- Li2In2SiS6 in Cc, #9: DFT (PBEsol) ΔEf -0.9 eV per atom
- SrSn2Se4 in Fdd2, #43: PBE0 (remark: it relaxed far from the starting structure) computed smallest direct band-gap energy Eg,dir 2.73 eV
- chromium(II) sulfide in C2/c, #15: PET-OMat (a learned potential that was trained on PBE), at its own relaxed structure and not DFT's (remark: in space group P6_3/mmc) mean atomic volume 15 A^3/atom; vs observed: CrS (P63/mmc): volume 14.81 Å³/atom (diffraction)
- NdPO4 in P21/c: DFT-LDA (remark: of the electrons alone, at long wavelengths) n 1.89, double refraction 0.0755; vs observed: refractive index 1.793 (monazite, at 589 nm, least principal value, natural mineral)
- europium oxysulfate in C2/c, #15: B3LYP mean atomic volume 13 A^3/atom; vs observed: volume 12.36 Å³/atom (diffraction)
- Lu5Si3 in P63/mcm, #193: HSE06 hybrid DFT lattice parameter a 8.232 Å, c lattice constant 6.176 Å; vs observed: a = 8.21, c = 6.14 Å (Mn5Si3 type)
- Mn4Nb2O9 in P-3c1: RPBE ε∞ 6.73
- rock-salt NaF in Fm-3m: revPBE+D3 (remark: of the electrons alone, at long wavelengths) n 1.36, double refraction 0.000; vs observed: refractive index 1.34
- C15 RbBi2: DFT (PBEsol) longitudinal acoustic velocity (vL) 2.45 km/s, speed of sound (shear) 1.16 km/s, Debye temperature 118 K; vs observed: Debye temperature 127 K (single crystal, calorimetric, low-temperature specific heat)
- IrAs3 in Im-3: PBE0 polycrystalline shear modulus G 103 GPa, tensile modulus (isotropic) 252 GPa, ν_iso 0.226, elastic tensor component C11 300 GPa, elastic tensor component C12 79.3 GPa, elastic tensor component C13 79.3 GPa
- Ti2Ga in P63/mmc, #194: SCAN lattice parameter a 4.513 Å, c lattice constant 5.425 Å; vs observed: a = 4.514 Å (B8_2 (Ni2In type))
- Na3VB6O13 in P212121: r²SCAN+rVV10 cohesive energy 6.19 eV per atom
- CoCO3 in R-3c: vdW-DF2 elastic tensor component C33 137 GPa, elastic tensor component C44 41.8 GPa, elastic tensor component C66 54.7 GPa
- Pb2Nb2O3(SeO3)4 in C2/c, #15: r²SCAN+rVV10 ΔEf -1.6 eV per atom
- NaCl-type cerium nitride: vdW-DF2 magnetization M 0.4 Bohr magnetons per atom
- orthorhombic perovskite scandium aluminate, on the r2SCAN structure: AFQMC (remark: in a supercell of 20 atoms, carried to the infinite crystal by the RPA) mean atomic volume 9 A^3/atom; vs observed: volume 9.30 Å³/atom (293 K, diffraction)
- cubic strontium fluoride: DFT-LDA (remark: without LO-TO splitting) top zone-centre optical mode 300 cm⁻¹; vs observed: highest zone-centre phonon 383 cm⁻¹ (fluorite, 300 K)
- D03 Fe3Ga: MS2 spin magnetic moment of Fe 2.00 μB; vs observed: ordered moment 1.7 μB (for Fe)
- molybdenum tribromide in Pmmn, #59: r²SCAN+rVV10 lattice parameter a 6.124 Å, unit-cell parameter b 11.392 Å, c lattice constant 6.577 Å; vs observed: a = 6.077, b = 11.442, c = 6.605 Å (X-ray diffraction, on the paper's own axes)
- anatase (titanium dioxide): AM05 (remark: without LO-TO splitting) top zone-centre optical mode 610 cm⁻¹; vs observed: highest zone-centre phonon 639 cm⁻¹ (anatase, powder, Raman)
- La4Cu6MnS10 in P-1, #2: revPBE ΔEf -1.1 eV per atom
- RbCuZrSe3 in Cmcm, #63: DFT (PBE) computed E_gap 0.3 eV; vs observed: band gap 0.95 eV (diffuse reflectance)
- beta-lithium gallate, on the r2SCAN structure: r²SCAN with independent particles and r²SCAN's gap ε∞ 3.17; vs observed: electronic permittivity 3.017 (along c, ellipsometry)
- Ti5Si3 in P63/mcm: DFT (PBE) spin magnetic moment of Ti 0.00 μB